First-principles data

With PBE, we obtain for tetragonal Sn2ZrBa3O9 [#123] (+2.4% biaxial strain parallel to (001)) (remark: doubtful) a hole effective mass (harmonic mean over directions) of 1.261 mₑ.
With LAK, we obtain for TlBiSe2 [R-3m] (at 3 GPa) a hole effective mass (harmonic mean over directions) of 0.202 mₑ.
With r2SCAN, we obtain for LaLuO3 [P3m1] a hole effective mass (harmonic mean over directions) of 1.234 mₑ.
Calculations on CuAu-ordered Al0.5Ga0.5N with r2SCAN yield a hole effective mass (harmonic mean over directions) of 0.547 mₑ.
With PBEsol, we obtain for monoclinic Ta2LuYO8 [#5] (+3% [010] uniaxial strain, lateral dimensions fixed) a hole effective mass (harmonic mean over directions) of 1.837 mₑ, an E_strained − E_unstrained of 7.195 meV atom⁻¹ and a stress along the uniaxial loading direction (positive for tension) of 6.609 GPa.
Calculations on tetragonal sodium bismuth titanate [#99] with PBE yield a hole effective mass (harmonic mean over directions) of 0.508 mₑ.
With WC, we obtain for monoclinic ordered Sc0.5In0.5N [#12] (remark: doubtful) a hole effective mass (harmonic mean over directions) of 0.705 mₑ.
With PBEsol, we obtain for La2AlGaO6 [R-3] (at 20 GPa) (remark: doubtful) a hole effective mass (harmonic mean over directions) of 1.154 mₑ.
Calculations on YLuScAlO6 [R3] with WC (remark: doubtful) yield a hole effective mass (harmonic mean over directions) of 1.880 mₑ.
With PBE, we obtain for monoclinic Zn3Cd3MgO7 [#8] a hole effective mass (harmonic mean over directions) of 0.271 mₑ.
Calculations on orthorhombic GeS [Pnma] with GLLB-SC yield a hole effective mass (harmonic mean over directions) of 0.648 mₑ. Experimentally, it has a hole mass of 2.44 m_e (orthorhombic layered, along c, 77 K, ARPES).
With WC, we obtain for tetragonal ordered Hf0.5Zr0.5O2 [#115] (remark: doubtful) a hole effective mass (harmonic mean over directions) of 1.595 mₑ.
Calculations on tetragonal Ca2SO [#123] with r2SCAN+rVV10 yield a hole effective mass (harmonic mean over directions) of 0.771 mₑ.
With PBE+D3(BJ), we obtain for tetragonal Al2GaAs3 [#119] a hole effective mass (harmonic mean over directions) of 0.184 mₑ.
With PBEsol, we obtain for sarcopside-type Ni3P2O8 [#14] (at 9 GPa) (remark: doubtful) a hole effective mass (harmonic mean over directions) of 1.851 mₑ.
With r2SCAN, we obtain for Ca2OF2 [Cmmm] (at 3 GPa) (remark: doubtful) a hole effective mass (harmonic mean over directions) of 2.608 mₑ.
With PBE, we obtain for hexagonal CSiO4 [#187] (remark: doubtful) a hole effective mass (harmonic mean over directions) of 1.921 mₑ.
With PBE, we obtain for cubic gallium nitride a hole effective mass (harmonic mean over directions) of 0.336 mₑ. Measurements on GaN (P63mc) find a hole mass of 0.6 m_e (300 K).
With PW91, we obtain for tetragonal strontium titanate (remark: doubtful) a hole effective mass (harmonic mean over directions) of 1.465 mₑ.
Calculations on hexagonal ordered W0.5Mo0.5S2 [#187] with PBE+rVV10L yield a hole effective mass (harmonic mean over directions) of 0.794 mₑ.
Calculations on a sheet of ZrSn3S8 (+0.75% uniaxial strain in its plane, at right angles to a shortest lattice vector) with LDA (remark: doubtful: the differences between the cells may be largely numerical noise or rounding) yield a hole effective mass (harmonic mean over directions) of 0.355 mₑ.
Calculations on tetragonal ordered Hf0.5Zr0.5GeO4 [#82] (+0.8% biaxial strain parallel to (001)) with PBEsol (remark: doubtful) yield a hole effective mass (harmonic mean over directions) of 4.408 mₑ.
Calculations on orthorhombic scandium aluminate [#74] with LDA yield a hole effective mass (harmonic mean over directions) of 1.264 mₑ.
Calculations on monoclinic ordered Sn0.5Ge0.25Si0.25O2 [#10] (+4.5% biaxial strain parallel to (001)) with revPBE+D3(BJ) yield a hole effective mass (harmonic mean over directions) of 3.625 mₑ, an E_strained − E_unstrained of 37.80 meV atom⁻¹ and a half-trace of the in-plane stress tensor (compression negative) of 12.62 GPa.